Q: What does HSE06 hybrid DFT give for a freestanding sheet of ordered WSe₁.₅Te₀.₅ (in-plane strain: -2%, biaxial) (remark: doubtful)?
A: The E_vac − E_CBM is 3.56 eV.

Q: What does MACE-MPA-0 (machine-learned potential) give for intermetallic HoCoCd₂Ga₃ (P4̄m2, #115) (-3% isotropic strain within the (001) plane)?
A: The mean atomic volume is 18.9 Å3/atom.

Q: What does DFT (PBE) give for ordered Cd₀.₂Zn₀.₈S₀.₈Se₀.₂ (R3m, #160) (-0.75% isotropic strain within the (0001) plane)?
A: The CBM effective mass is 0.15 m_e.

Task: estimate the PET-OMat-S (machine-learned potential) result for MgSb₂Si (P3m1, #156) (remark: without LO-TO splitting).
Answer: highest optical phonon frequency at Γ 326 1/cm

Q: What does DFT (PBEsol) give for the scandium tantalum oxide ScTaO₄ (P2₁, #4) (under biaxial strain of +4.5% in the (100) plane, other dimensions fixed)?
A: The harmonic mean of the directional hole effective masses is 1.143 m_e, the ΔE vs. the undeformed cell is 57.11 meV per atom and the average in-plane stress (tensile positive) is 16.24 GPa.

Q: What does MACE-MPA-0 (machine-learned potential) give for ordered Hf₀.₅Zr₀.₂₅Ti₀.₂₅O₂ (Amm2, #38)?
A: The mean atomic volume is 11.2 Å3/atom.

Q: What does r2SCAN meta-GGA give for spinel O₄Rh₂Zn?
A: The volumetric mass density is 7.166 g/cc, the mean nearest-neighbour distance is 2.010 Å, the lattice constant a is 8.533 Å and the mean Zn-site bond distance (CN = 4) is 1.994 Å.
Measurements on it find a = 8.506 Å (spinel, single crystal, X-ray diffraction).

Q: What does DFT (PBEsol) give for the calcium zinc bismuth antimonide CaZn₂BiSb (Pmmm, #47)?
A: The mean atomic volume is 28.1 Å3/atom.

Task: estimate the DFT-LDA result for wurtzite AlSb (P6₃mc, #186) (+0.75% isotropic strain within the (0001) plane).
Answer: theoretical direct band gap 0.808 eV
Measurements on unstrained AlSb (zincblende, F-43m) find a smallest direct gap of 2.32 eV (77 K, optical).

Task: estimate the MACE-MPA-0 (machine-learned potential) result for ordered PbZr₀.₅Ti₀.₅O₃ (P4mm, #99) (remark: doubtful: it relaxed to a cell whose proportions differ from the given one's by over 8%).
Answer: structural energy difference relative to the P4/mmm form -55.40 meV per atom

Q: What does DFT (PBE) give for the copper thallium fluoride CuTlF₄ (R3̄m, #166)?
A: The net magnetic moment μ is 0.07 Bohr magnetons per atom.

Q: What does DFT (PBE) give for BiO₄Sb (Cmmm, #65) (uniaxially strained by +0.8% along [010])?
A: The low-frequency dielectric constant is 25.0.
When unstrained BiO4Sb (C2/c) is measured, the static permittivity is 20.1 (powder, dielectric measurement at 1 MHz).

Task: estimate the MACE-MPA-0 (machine-learned potential) result for CrO₂PS₂ (Cmmm, #65) (remark: doubtful: it relaxed to a cell whose proportions differ from the given one's by over 8%).
Answer: mean atomic volume 13.2 Å3/atom

Task: estimate the DFT-LDA result for CCr₂N (R3̄m, #166) (moments aligned ferromagnetically).
Answer: ΔEf -0.36 eV per atom

Q: What does MACE-MPA-0 (machine-learned potential) give for As₂CCa₃Zr (P6̄m2, #187)?
A: The mean atomic volume is 25.5 Å3/atom.

Task: estimate the HSE06 hybrid DFT result for the lead zinc sulfide PbZnS₂ (R3̄m, #166) (under an applied pressure of 4 GPa).
Answer: theoretical VBM–CBM gap 0.60 eV

Task: estimate the PET-OMat-S (machine-learned potential) result for D019 GaTi₃ (+0.75% isotropic strain within the (0001) plane).
Answer: ΔE vs. the undeformed cell 0.637 meV per atom and average in-plane stress (tensile positive) 1.010 GPa

Task: estimate the PBE0@PBE result for Bi₂Cl₈Hg₃S₂ (C2/m, #12).
Answer: theoretical direct band gap 4.837 eV
As measured, it has a band gap of 3.26 eV (optical measurement).

Task: estimate the PET-OMAD-S (machine-learned potential) result for BIn₄P₅ (Cm, #8) (-1% isotropic strain within the (001) plane).
Answer: mean atomic volume 21.7 Å3/atom

Task: estimate the Stillinger-Weber (force field) result for CdHgSe2 (P3m1).
Answer: mean atomic volume 27.9 Å3/atom

Q: What does DFT (PBEsol) give for HfMnPb2Si2 (C2/m)?
A: The mean Hf-site bond distance (CN = 10) is 2.893 Å.

Q: What does PBE+U give for the sodium lanthanum hafnium oxide NaLaHf₂O₆ (P4/mmm, #123)?
A: The theoretical VBM–CBM gap is 3.50 eV.

Task: estimate the DFT (PBE) result for Cu (Fm-3m) (+1% biaxial strain in the (001) plane) (remark: doubtful: the differences between the cells may be largely numerical noise or rounding).
Answer: mean density of states in a window of roughly ±0.2 eV centred on EF 0.306 states/eV per atom

Q: What does GW (G0W0@PBE) give for CdCsN₃O₆ (R3, #146)?
A: The theoretical VBM–CBM gap is 5.07 eV.

Q: What does vdW-DF-C09 give for Cu3CoNi2P3 (Amm2)?
A: The theoretical VBM–CBM gap is 0.00 eV.

Task: estimate the GFN1-xTB (tight binding) result for the tungsten selenide WSe₃ (P4/ncc, #130).
Answer: theoretical VBM–CBM gap 0.43 eV

Task: estimate the r2SCAN meta-GGA result for the potassium palladium chloride K₂PdCl₄ (P4/mmm, #123) (+1.2% isotropic strain within the (100) plane) (remark: doubtful).
Answer: harmonic mean of the directional hole effective masses 2.808 m_e

Task: estimate the DFT (PBEsol) result for ordered Si₀.₅Ge₀.₅ (R3̄m, #166) (uniaxially strained by +2% along [112̄0]).
Answer: ΔE vs. the undeformed cell 3.663 meV per atom and applied uniaxial stress (σ > 0 for tension) 2.706 GPa

Task: estimate the DFT (PBEsol) result for Heusler MnFe2Al (Fm-3m) (remark: not the ground state).
Answer: volumetric mass density 7.239 g/cc, mean nearest-neighbour distance 2.434 Å, lattice constant a 5.621 Å and mean Fe-site bond distance (CN = 8) 2.434 Å
As measured, it has a = 5.816 Å (experiment).

Task: estimate the PBE+D3(BJ) result for Hf₃Se₆Sn₂Te₄ (P3m1, #156).
Answer: volumetric mass density 7.217 g/cc, mean nearest-neighbour distance 2.764 Å, lattice constant a 3.830 Å, c-axis length 31.83 Å and mean Sn-site bond distance (CN = 6) 2.859 Å

Task: estimate the DFT (PBE) result for ordered Sc₀.₆Al₀.₄N (R3̄m, #166).
Answer: lattice constant a 3.080 Å, c-axis length 37.66 Å, volumetric mass density 4.168 g/cc, mean nearest-neighbour distance 2.164 Å, shortest Al–neighbor distance in the first coordination shell 2.106 Å and longest Al bond length in the first coordination shell 2.127 Å

Task: estimate the PBE0 result for CoSbS (P213) (-1.6% biaxial strain in the (001) plane).
Answer: theoretical direct band gap 2.245 eV
As measured, CoSbS (Pbca) has an optical gap of 0.62 eV (roughly, below 200 K, by extrapolating the optical absorption edge, on a single crystal).